Computed values

brannerite-type magnesium metavanadate (space group C2/m) by B3LYP (remark: it relaxed far from the starting structure) -> calculated min. direct gap 4.64 eV
double perovskite NbInCa2O6 by HSEsol -> low-frequency dielectric constant 26; vs experiment: Ca(In0.5Nb0.5)O3 (alloy, perovskite): static permittivity = 30 (ceramic, microwave frequency)
NbNi3 intermetallic (space group Pmmn) by MACE-MPA-0 (a learned potential that was trained on PBE), at its own relaxed structure and not DFT's -> E_f -0.3 eV atom⁻¹; vs experiment: formation enthalpy = -130 kJ/mol (give or take 0.049, by calorimetry)
MnB4 (manganese tetraboride) (space group P21/c) by PBE+D3 -> isotropic modulus of rigidity 251 GPa, isotropic Young's modulus 584 GPa, effective isotropic Poisson ratio 0.162, stiffness matrix element C11 551 GPa, stiffness matrix element C12 92.6 GPa, stiffness matrix element C13 109 GPa